DFT results

* Co$_3$AsO$_8$ (R$\bar{3}$m), at 20 GPa: PBEsol density of states within about 0.4 eV of the Fermi level 0.659 states/eV per atom, spin polarisation near the Fermi level -66.86 %, largest spin moment on one atom 0.509 μB
* C$_2$N$_2$O$_6$S$_2$ (C2/c), at 3 GPa: PET-OMat-S+D3(BJ) (machine-learned potential) (remark: without LO-TO splitting) highest zone-center phonon frequency 1705 cm-1
* Cu2CoSnSe4 (I-42m): r2SCAN lattice constant a 5.666 Å, lattice constant c 11.28 Å, density 5.692 g/cm³, mean distance to the nearest neighbour 2.428 Å; vs experiment: a = 5.668 Å (tetragonal), density 5.66 g/cm³ (tetragonal, calculated from X-ray cell)
* Ir$_2$AgCu$_4$ (R3m): r2SCAN formation energy 0.1 eV/atom
* CSe$_2$ (P4$_2$/mnm), at 2 GPa: HLE17 (remark: doubtful) hole mass (harmonic mean over directions) 0.823 m_e
* Sr$_3$NiO (Pm$\bar{3}$m): HSE06 density of states within about 0.2 eV of the Fermi level 0.380 states/eV per atom
* MgMoN2 (P3m1), P3m1 order with 25% unlike pairs: mTASK density of states within about 0.4 eV of the Fermi level 0.252 states/eV per atom
* Ca$_2$ZnNSb (P2$_1$/m): PBEsol (remark: doubtful: the gap is so narrow that the bands may be crossed or inverted) computed smallest direct gap 0.672 eV
* PbHfS$_3$ (R3c), -1.6% biaxial strain in the (0001) plane: PBEsol volume 23 Å³/atom; vs experiment: unstrained PbHfS3 (Pnma): volume 23.40 Å³/atom (diffraction)
* TiTaGe (P4/nmm): PBEsol+DMFT largest lasting moment of a d shell in the paramagnet 0.141 μB, largest instantaneous moment of a d shell 1.637 μB, mass enhancement of the quasiparticles 1.134
* CoAuCuBi$_3$ (P$\bar{3}$m1), -0.8% biaxial strain in the (11-20) plane: PBEsol+DMFT computed band gap 0.0 eV
* Hg$_3$PdGa$_2$Al$_3$ (P$\bar{6}$2m): HSE06 volume 19 Å³/atom
* Ti$_4$PtGa (I422), +2.4% biaxial strain in the (110) plane: MGGAC density of states within about 0.2 eV of the Fermi level 1.169 states/eV per atom
* Pb$_4$CdS$_3$Se$_2$ (I4/mmm): r2SCAN mean electron effective mass 0.23 m_e
* Pb$_2$TiBiSe$_6$ (R$\bar{3}$), -3% biaxial strain in the (0001) plane: HSE06 density of states within about 0.2 eV of the Fermi level 0.321 states/eV per atom
* SrHfP$_2$O$_8$ (P$\bar{3}$): MACE-MPA-0 (machine-learned potential) (remark: without LO-TO splitting) highest zone-center phonon frequency 1148 cm-1